Computed values

Task: estimate the derived from a Pourbaix diagram (r2SCAN+U, with tabulated energies of ions and oxides) result for ThMn₂O₆ (P3̄1m).
Answer: maximum Pourbaix decomposition energy per Mn atom at pH 14 from 0.6 to 1.5 V 0.51 eV